According to PET-OMAD-S (machine-learned potential), Ta<sub>8</sub>Mg (I4/mmm, tetragonal) has a bulk modulus B of 155 GPa.
According to r²SCAN, In<sub>2</sub>ZnN (Cmcm, orthorhombic) (+3% axial strain along [100] at fixed cross-section) has an average nearest-neighbour interatomic distance of 2.444 angstrom, a distance from indium to the closest atom in its first coordination shell of 2.306 angstrom and a longest In bond length in the first coordination shell of 2.713 angstrom.
According to r2SCAN+rVV10, ordered GaBr<sub>1.5</sub>I<sub>1.5</sub> (P-6, hexagonal) (3 GPa) has a computed E<sub>gap</sub> of 2.34 eV.
According to LDA, tetragonal YNbO<sub>4</sub> has a computed lowest direct bandgap of 3.974 eV. As measured, YNbO4 (monoclinic fergusonite, C2/c) has a band gap of 4.56 eV (powder, 300 K, diffuse reflectance).
According to r²SCAN, CaGa<sub>2</sub>Se<sub>2</sub>Te<sub>2</sub> (Cccm, orthorhombic) (ε<sub>biax</sub> = +3.6% in the (001) plane, all other strains zero) has an average electron effective mass of 0.38 m_0.
At the PET-OMat-S (machine-learned potential) level, Fe<sub>5</sub>Si (P4/mmm, tetragonal) shows a cell volume per atom of 11.2 Å^3/atom.
According to SevenNet-0 (machine-learned potential), Sc<sub>2</sub>GeS<sub>4</sub> (Fd-3m, cubic) has a ΔH<sub>f</sub> of -1.40 eV per atom.
At the HSE level, Hf<sub>5</sub>CrCo<sub>4</sub> (P4/mmm, tetragonal) shows a DOS near E<sub>F</sub> (about ±0.2 eV) of 0.415 states/eV per atom, a spin polarization ratio near the Fermi energy of -13.52 % and a largest atomic spin magnetic moment of 3.090 Bohr magnetons.